First-principles data

PET-OMat-S (machine-learned potential) run on CdZnTe2 (space group I-42d), (110) surface, 4.5 Å film finished: surface energy = 0.17 J/m2
MACE-MPA-0 (machine-learned potential) run on Y3ScB8 (space group P6/mmm) finished: bulk modulus = 167 GPa
DFT (PBEsol) run on Si2CGe (space group P3m1) finished: density of states within about 0.2 eV of the Fermi level = 0.262 states/eV per atom
DFT (PBE) run on Sc3AlGa2N6 (space group C2/m), neutral Sc vacancy (V(Sc)) (site 2 of 2), 36-atom host supercell, chemical potentials taken from the elemental phases finished: formation energy = 8.07 eV
DFT (PBE) run on BaPbZr2O6 (space group Pmm2) finished: calculated widest gap near the Fermi level = 3.283 eV, calculated gap between filled and empty levels = 3.283 eV
DFT (PBE) run on BiTaO4 (space group Cmmm) finished: highest zone-centre vibration of the computed cell = 741.3 cm⁻¹
DFT (PBEsol) run on RhCo (11-20) (space group P-6m2), slab thickness = 6.5 Å finished: mean distance to the nearest neighbour = 2.445 Å, distance between the film's outermost nuclei = 5.196 Å, shortest distance between two atoms = 2.363 Å
DFT (PBE) run on LaY (10-10) (space group R-3m), slab thickness = 4.2 Å finished: mean distance to the nearest neighbour = 3.478 Å, distance between the film's outermost nuclei = 2.894 Å, shortest distance between two atoms = 3.316 Å
DFT (PBEsol) run on LiInS2, (11-20)-cut slab, thickness ≈ 8 Å, indices referred to the ordered cell finished: ionization potential = 6.40 eV
DFT (PBEsol) run on tetragonal CrB (110), slab thickness = 4.1 Å (remark: doubtful) finished: mean distance to the nearest neighbour = 1.893 Å, distance between the film's outermost nuclei = 2.575 Å, shortest distance between two atoms = 1.698 Å
RPBE run on Al, (10-10)-cut slab, around 7 Å in thickness finished: density of states within about 0.2 eV of the Fermi level = 0.445 states/eV per atom
DFT (PBEsol) run on FeB-type YNi (010) (space group Pnma), slab thickness = 6.1 Å finished: work function = 3.54 eV
DFT (PBE) run on YSc2In2N5 (space group Immm), Si replacing N (Si(N)) (next to 2 In and 4 Sc), dopant: Si, 4% finished: net spin moment of the cell = 1 μB, largest spin moment on one atom = 0.212 μB
WC run on IrGe (space group Pnma) finished: density of states within about 0.2 eV of the Fermi level = 0.551 states/eV per atom
WC run on LuN (space group Fm-3m) finished: volume = 13.1 Å³/atom [experimental value: volume = 13.53 Å³/atom (diffraction)]
DFT (PBE) run on CdMgZn2Se4 (space group P-42m) finished: electron effective mass = 0.11 m_e
WC run on Li2TaNbO6 (space group R3), neutral Nb-on-Ta antisite, 40-atom cell finished: calculated widest gap near the Fermi level = 3.412 eV, calculated gap between filled and empty levels = 3.412 eV
DFT (LDA) run on YCl (space group R-3m), nanosheet, layer count 3 finished: work function = 5.05 eV
DFT (PBEsol) run on V2H (space group I41/amd), neutral vanadium vacancy (Vac(V)), 24-atom simulation cell, H-rich chemical potentials finished: formation energy = 2.50 eV
DFT (r2SCAN) run on Tl2O (space group R-3m), nanosheet, layer count 2 finished: electron affinity = 3.85 eV
PBE+U run on Na2MnCl4 (space group Pbam), (010) surface, 12.0 Å film (remark: doubtful: it includes the strain energy of another functional's geometry) finished: surface energy = 0.21 J/m2
BLYP run on ordered Sc0.5Al0.5N (11-20) (space group R3m), slab thickness = 9.8 Å (remark: doubtful: it includes the strain energy of another functional's geometry) finished: surface energy = 1.18 J/m2
GFN1-xTB (tight binding) run on Ga5AlP2NAs3 (space group Pm) finished: bulk modulus = 66 GPa
DFT (PBEsol) run on zinc blende GaN finished: volume = 11.4 Å³/atom [experimental value: GaN (P63mc): volume = 11.52 Å³/atom (diffraction)]
DFT (LDA) run on NbSnS4, Al replacing Sn (Al(Sn)) in a sheet, dopant: Al, 25% finished: work function = 5.95 eV
DFT (LDA) run on Sc2S2Se (100) (space group I-4m2), slab thickness = 7.6 Å finished: electron affinity = 5.39 eV
DFT (r2SCAN) run on TiAl (space group P-6m2), (11-20) surface, 8.5 Å film finished: density of states within about 0.2 eV of the Fermi level = 0.780 states/eV per atom
DFT (PBEsol) run on Fe3MnPtNi (110) (space group P4mm), slab thickness = 5.4 Å finished: mean distance to the nearest neighbour = 2.476 Å, distance between the film's outermost nuclei = 3.934 Å, shortest distance between two atoms = 2.374 Å
DFT (LDA) run on In2O3, (0001)-cut slab, about 10 Å thick, with yttrium in place of the outermost indium finished: ionization potential = 4.16 eV
DFT (LDA) run on TiMo3Se3Te5 (space group P3m1), As replacing Se (As(Se)) (site 3 of 3), 1 of 9 replaced finished: density of states within about 0.4 eV of the Fermi level = 0.354 states/eV per atom
DFT (PBE) run on Ni3AuIn2 (space group I4mm), (100) surface, 7.8 Å film finished: density of states within about 0.2 eV of the Fermi level = 0.734 states/eV per atom
DFT (PBEsol) run on SrCaPBr (110) (space group P4/mmm), slab thickness = 6.1 Å finished: calculated smallest direct gap = 0.898 eV